Crystal & Space group & System & Theory & Remark & Result & measured \\
\hline
Cr₂PtSe₂Te₄ & P3m1, trigonal & - & rev-vdW-DF2 & - & lattice parameter a 3.847 angstrom; c-axis length 16.68 angstrom; crystallographic density Dx 7.512 g cm⁻³; average nearest-neighbor distance 2.622 angstrom & - \\
C₂TaTi & P4/mmm, tetragonal & at 5 GPa & DFT-PBEsol & - & lattice parameter a 3.085 angstrom; c-axis length 4.338 angstrom; crystallographic density Dx 10.17 g cm⁻³; average nearest-neighbor distance 2.169 angstrom; minimum first-shell coordination distance d_min of Ti 2.169 angstrom; maximum distance from Ti to its first-shell neighbors 2.181 angstrom & - \\
Cd₄NiSm & Cmcm, orthorhombic & - & DFT-PBE & - & lattice parameter a 4.245 angstrom; lattice constant b 16.20 angstrom; c-axis length 7.708 angstrom & - \\
Mo3ReS7Te & Cm & +0.75% biaxial strain in the (100) plane & PBE+D3(BJ) & - & lattice parameter a 25.36 angstrom; lattice constant b 3.179 angstrom; c-axis length 5.536 angstrom; crystallographic density Dx 6.299 g cm⁻³; average nearest-neighbor distance 2.423 angstrom; minimum first-shell coordination distance d_min of Mo 2.402 angstrom & - \\
Rb3K3Au2O2 & P-4m2 & -1.2% uniaxial strain along [110] & DFT-PBE & - & lattice parameter a 5.461 angstrom; c-axis length 10.95 angstrom; crystallographic density Dx 4.067 g cm⁻³; average nearest-neighbor distance 2.933 angstrom; minimum first-shell coordination distance d_min of K 2.650 angstrom; maximum distance from K to its first-shell neighbors 2.731 angstrom & - \\
CoFeNi & I4mm, tetragonal & at 4 GPa & DFT-PBE & - & lattice parameter a 2.473 angstrom; c-axis length 10.75 angstrom; crystallographic density Dx 8.759 g cm⁻³; average nearest-neighbor distance 2.471 angstrom; minimum first-shell coordination distance d_min of Fe 2.473 angstrom; maximum distance from Fe to its first-shell neighbors 2.525 angstrom & - \\
HgCuAs & P4/nmm & - & DFT-PBE & - & lattice parameter a 3.935 angstrom; c-axis length 7.381 angstrom; crystallographic density Dx 9.854 g cm⁻³; average nearest-neighbor distance 2.503 angstrom; minimum first-shell coordination distance d_min of Hg 2.782 angstrom; maximum distance from Hg to its first-shell neighbors 2.889 angstrom & - \\
CrLiS₂ & C2/m, monoclinic & -0.8% (001) biaxial strain & DFT-PBEsol & - & lattice parameter a 5.773 angstrom; lattice constant b 3.414 angstrom; c-axis length 5.987 angstrom; crystallographic density Dx 3.463 g cm⁻³; average nearest-neighbor distance 2.411 angstrom; minimum first-shell coordination distance d_min of S 2.371 angstrom & unstrained CrLiS2 (ordered NiAs type, P-3m1): density = 3.26 g/cm³ (X-ray density, X-ray diffraction) \\
LaO₆Sc₂Y & P6̄m2, hexagonal & - & DFT-PBE & - & lattice parameter a 3.676 angstrom; c-axis length 24.81 angstrom; crystallographic density Dx 4.732 g cm⁻³; average nearest-neighbor distance 2.130 angstrom & - \\
F₄FeMg & Cmmm, orthorhombic & -2.25% uniaxial deformation along [001] & DFT-PBEsol & - & lattice parameter a 6.731 angstrom; lattice constant b 6.905 angstrom; c-axis length 2.958 angstrom; crystallographic density Dx 3.772 g cm⁻³; average nearest-neighbor distance 1.995 angstrom; minimum first-shell coordination distance d_min of Fe 2.046 angstrom & - \\
ordered Si₀.₅Ge₀.₅ & Pmma, orthorhombic & +1% (001) biaxial strain & DFT-PBE & - & lattice parameter a 3.996 angstrom; lattice constant b 4.002 angstrom; c-axis length 5.558 angstrom; crystallographic density Dx 3.764 g cm⁻³; average nearest-neighbor distance 2.415 angstrom; minimum first-shell coordination distance d_min of Si 2.396 angstrom & - \\
Pt & Fm-3m & - & DFT (LDA) & - & lattice parameter a 3.902 angstrom; crystallographic density Dx 21.81 g cm⁻³; average nearest-neighbor distance 2.759 angstrom; minimum first-shell coordination distance d_min of Pt 2.759 angstrom; maximum distance from Pt to its first-shell neighbors 2.759 angstrom & a = 3.924 Å (fcc), density = 21.37 g/cm³ (298 K) \\
Ni₂PdPt & R3m, rhombohedral & - & DFT-PBE & - & lattice parameter a 2.696 angstrom; c-axis length 25.66 angstrom; crystallographic density Dx 12.91 g cm⁻³; average nearest-neighbor distance 2.541 angstrom & - \\
ordered W₀.₅Mo₀.₅Te₂ & P3̄m1, trigonal & +1.5% (0001) biaxial strain & rev-vdW-DF2 & - & lattice parameter a 3.588 angstrom; c-axis length 27.94 angstrom; crystallographic density Dx 8.427 g cm⁻³; average nearest-neighbor distance 2.744 angstrom; minimum first-shell coordination distance d_min of W 2.746 angstrom; maximum distance from W to its first-shell neighbors 2.746 angstrom & - \\
Cs2YAsSe & P-6m2 & +2% biaxial strain in the (0001) plane & DFT (LDA) & - & lattice parameter a 4.768 angstrom; c-axis length 10.28 angstrom; crystallographic density Dx 4.173 g cm⁻³; average nearest-neighbor distance 3.108 angstrom; minimum first-shell coordination distance d_min of As 2.753 angstrom; maximum distance from As to its first-shell neighbors 2.753 angstrom & - \\
LiCuMn2O4 & P-1 & -3.6% biaxial strain in the (001) plane & DFT-PBE & doubtful: the cells may differ in a second way, such as a distortion that only some of them made, so their differences needn't come from the stated change & lattice parameter a 3.126 angstrom; lattice constant b 5.050 angstrom; c-axis length 5.666 angstrom; crystallographic density Dx 4.576 g cm⁻³; average nearest-neighbor distance 1.858 angstrom; minimum first-shell coordination distance d_min of Cu 1.834 angstrom & - \\
ScFeSi3 & Cmmm & - & DFT-PBE & - & lattice parameter a 3.862 angstrom; lattice constant b 20.86 angstrom; c-axis length 3.855 angstrom & - \\
MoRu₃Si₃Ta₂ & Amm2, orthorhombic & - & DFT (r2SCAN) & - & lattice parameter a 3.755 angstrom; lattice constant b 10.77 angstrom; c-axis length 6.407 angstrom; crystallographic density Dx 10.83 g cm⁻³; average nearest-neighbor distance 2.494 angstrom & - \\
Ba₂Cu₂O₅V & Cmmm, orthorhombic & - & PBE+U & - & lattice parameter a 4.161 angstrom; lattice constant b 19.28 angstrom; c-axis length 3.952 angstrom & - \\
PtSe₈SnZr₂ & - & nanosheet, uniaxial strain of +1.6% parallel to the shortest primitive vector & DFT (LDA) & - & lattice parameter a 7.411 angstrom; lattice constant b 12.82 angstrom; average nearest-neighbor distance 2.560 angstrom; out-of-plane distance between the outermost atoms 3.205 angstrom; minimum first-shell coordination distance d_min of Pt 2.502 angstrom; maximum distance from Pt to its first-shell neighbors 2.544 angstrom & - \\
CuFeRh2F12 & P-1 & - & DFT-PBE & - & lattice parameter a 5.118 angstrom; lattice constant b 5.426 angstrom; c-axis length 8.849 angstrom; crystallographic density Dx 4.455 g cm⁻³; average nearest-neighbor distance 1.956 angstrom & - \\
BiGeSbTe₄ & - & nanosheet, uniaxial strain of +1.5% parallel to the shortest primitive vector & DFT-PBEsol & - & lattice parameter a 4.291 angstrom; lattice constant b 7.302 angstrom; average nearest-neighbor distance 2.953 angstrom; out-of-plane distance between the outermost atoms 10.99 angstrom; minimum first-shell coordination distance d_min of Te 2.794 angstrom; maximum distance from Te to its first-shell neighbors 3.226 angstrom & - \\
NiScSi₃ & Cmmm, orthorhombic & - & DFT-PBE & - & lattice parameter a 3.843 angstrom; lattice constant b 20.75 angstrom; c-axis length 3.831 angstrom & - \\
FeB-type BMn & - & at 1.5 GPa & DFT-PBEsol & - & lattice parameter a 5.354 angstrom; lattice constant b 2.957 angstrom; c-axis length 4.066 angstrom; crystallographic density Dx 6.784 g cm⁻³; average nearest-neighbor distance 1.966 angstrom; minimum first-shell coordination distance d_min of B 1.796 angstrom & BMn (Pnma): a = 5.56, b = 2.977, c = 4.145 Å (diffraction, on the paper's own axes); BMn (orthorhombic, Pnma) at ambient pressure: density = 6.36 g/cm³ (theoretical density) \\